1. GeBi₂S₂Te₂, ultrathin sheet, +1% biaxial strain in its plane: RPBE (remark: doubtful) ionization potential 5.25 eV
2. tetragonal Au₂TiMoO₆ (P4/mmm, tetragonal): AM05 (remark: doubtful) electronic DOS in a window of about ±0.2 eV centered on the Fermi energy 0.225 states/eV per atom
3. monoclinic Mg₂Cd₃HgTe₆ (Cm, monoclinic), +1% biaxial strain in the (100) plane: MACE-MPA-0 (machine-learned potential) strain energy 0.753 meV per atom, half-trace of the in-plane stress tensor (compression negative) 0.332 GPa
4. orthorhombic Sc₂BiAl₃O₉ (Cmmm, orthorhombic): PBE (remark: doubtful) conduction-band effective mass 0.97 m_0
5. rhombohedral Na₃AsSe₃ (R3c, rhombohedral), on the lattice of Ag3AsSe3: r2SCAN calculated smallest valence-to-conduction band gap at the same k-point 2.024 eV
6. LiAgSbNbO6 (R3): r2SCAN ΔE_f -1.92 eV atom⁻¹
7. tetragonal CaBiS₂F (P4/nmm, tetragonal): LDA (remark: doubtful: it includes the strain energy of another functional's geometry) ΔE_f -1.94 eV atom⁻¹
8. monoclinic Li₂Pt₇Pd₇ (Cm, monoclinic), +1.6% biaxial strain in the (010) plane: PBE atomic volume 15.3 Å³ per atom
9. orthorhombic ScAlPAs (Pmm2, orthorhombic): SevenNet-0 (machine-learned potential) atomic volume 24.7 Å³ per atom
10. trigonal HfZrTiS₆ (P3m1, trigonal): LDA (remark: doubtful: it includes the strain energy of another functional's geometry) ΔE_f -1.60 eV atom⁻¹
11. InGa3As4 (Cc): r2SCAN+rVV10 (remark: doubtful: it includes the strain energy of another functional's geometry) ΔE_f -0.39 eV atom⁻¹
12. tetragonal FePtPd₃Ni₃ (P-4m2, tetragonal): EAM (force field) wavenumber of the lowest-lying optical phonon at the Brillouin zone centre (negative if imaginary) 96.40 cm-1
13. CaCl2, sheet, +3% uniaxial strain in its plane, at right angles to a shortest lattice vector, other dimensions held: r2SCAN+D3(BJ) ionization potential 8.49 eV
14. rhombohedral Ni₃Pb₂S₂ (R-3m, rhombohedral), +2% biaxial strain in the (0001) plane: PBEsol atomic volume 17.6 Å³ per atom [experiment: unstrained Ni3Pb2S2 (R-3m): volume = 17.51 Å³/atom (diffraction)]
15. orthorhombic LiGaBr₄ (Cmmm, orthorhombic), on the lattice of LiAlBr4: r2SCAN calculated smallest valence-to-conduction band gap at the same k-point 1.656 eV
16. In3AlN2Sb2 (Pmm2): PW91 electronic DOS in a window of about ±0.2 eV centered on the Fermi energy 0.345 states/eV per atom
17. hexagonal Co₂PI (P-6m2, hexagonal): vdW-DF-cx atomic volume 15.8 Å³ per atom
18. orthorhombic Pb₄HfZrSn₂O₁₂ (Amm2, orthorhombic), +1% biaxial strain in the (100) plane, other dimensions held: PBEsol average nearest-neighbor distance 2.132 angstrom, smallest first-neighbour distance of oxygen 1.981 angstrom, longest O bond length in the first coordination shell 2.246 angstrom
19. monoclinic Rb₆ClBr₅ (C2/m, monoclinic), -0.5% biaxial strain in the (100) plane: MACE-MPA-0 (machine-learned potential) atomic volume 35.7 Å³ per atom
20. hexagonal MnTe, -3% uniaxial strain along [0001]: PBE lattice parameter a 4.138 angstrom, cell parameter along the c axis 6.253 angstrom, D_calc 6.539 g cm⁻³, average nearest-neighbor distance 2.855 angstrom, smallest first-neighbour distance of manganese 2.855 angstrom, longest Mn bond length in the first coordination shell 3.126 angstrom [experiment: unstrained MnTe (P63/mmc): a = 4.155, c = 6.711 Å (diffraction); unstrained MnTe (hexagonal, P63/mmc): density = 6 g/cm³ (298 K)]
21. Sn2PbSeTe2 (P3m1): PBE D_calc 6.720 g cm⁻³, average nearest-neighbor distance 3.111 angstrom, lattice parameter a 4.486 angstrom, cell parameter along the c axis 11.04 angstrom, average Pb-site bond length (6 nearest neighbors) 3.202 angstrom
22. cubic ZrPtSi (F-43m, cubic): PBE calculated smallest valence-to-conduction band gap at the same k-point 1.930 eV
23. tetragonal Ru₂Sn₃: PBEsol atomic volume 18.8 Å³ per atom [experiment: volume = 18.88 Å³/atom (diffraction)]
24. Al (Fm-3m): EAM (force field) bulk modulus K 81 GPa [experiment: bulk modulus = 72 GPa (approximate value)]